Simulation summary

compound; space group; system; method; remark; result; observed
Sc2InN3; P-3m1; +2% biaxial strain in the (10-10) plane, other dimensions held; HSEsol; -; computed smallest valence-to-conduction band gap at the same k-point 2.526 eV; -
gallium aluminum nitride Ga3AlN4; P3m1, no. 156; under biaxial strain of +2% in the (0001) plane; r2SCAN; -; computed E_gap 2.60 eV; Al0.25Ga0.75N (alloy): optical gap = 4.2 eV (film, nanostructure, 10 K, approximate absorption edge, waveguide layer in GaN quantum dot heterostructure, photoluminescence excitation)
rock salt rubidium bromide; Fm-3m, no. 225; -; RPBE; -; cell volume per atom 47.7 A^3/atom; volume = 40.65 Å³/atom (diffraction)
InAlPSb; Pmm2, no. 25; under biaxial strain of -2% in the (001) plane; PBE; -; "strain energy per atom 6.377 meV atom⁻¹; average in-plane normal stress (+ tensile, − compressive) -1.769 GPa"; -
PdNi3Sn4 intermetallic; Pm, no. 6; ε_biax = +3% in the (100) plane, all other strains zero; LDA; doubtful; strain energy per atom 22.74 meV atom⁻¹; -
lanthanum indium germanide La3In4Ge; I4/mcm, no. 140; ε_biax = +1.5% in the (110) plane, all other strains zero; PBEsol; -; "average nearest-neighbor distance ⟨dNN⟩ 3.039 angstrom; shortest In–neighbor distance in the first coordination shell 2.949 angstrom; d_max from In to its first coordination shell 3.542 angstrom"; -
platinum silicide Pt7Si4; P-6m2, no. 187; -; PBE; -; cell volume per atom 15.9 A^3/atom; -
Ag3In2Sn intermetallic; P4/mmm, no. 123; +1.5% strain applied along the [100] axis; LDA; -; cell volume per atom 19.7 A^3/atom; -